Benchmark for RbIO3 (R3m)

Lattice constant a: lab: 6.413 Å | calculated: r2SCAN 6.391 Å; PBEsol 6.298 Å; HSE06 6.435 Å; PBE 6.473 Å
Lattice constant c: lab: 7.892 Å; 7.854 Å | calculated: HSE06 7.97 Å; PBE 8.207 Å; r2SCAN 7.874 Å; PBEsol 7.794 Å
Density: lab: 4.471 g/cm³ (305 K) | calculated: PBEsol 4.842 g/cm³; r2SCAN 4.62 g/cm³; HSE06 4.48 g/cm³; r2SCAN+rVV10 4.8 g/cm³; HSE06+D3 4.82 g/cm³; PBE 4.32 g/cm³
Band gap: lab: 4.0 eV (optical gap, at an unstated temperature) | calculated: PBEsol 2.42 eV; SCAN+rVV10 2.76 eV; GW (G0W0@r2SCAN) 5.12 eV; rSCAN 3.15 eV; DD-r2SCANH with spin-orbit coupling 4.72 eV; AM05 2.85 eV; PBE 2.84 eV; GW (G0W0@PBE) 4.65 eV; LDA 2.08 eV; WC 1.50 eV; vdW-DF3-opt2 2.39 eV; HSE06 3.97 eV; r2SCAN+D4 3.16 eV; r2SCAN 3.23 eV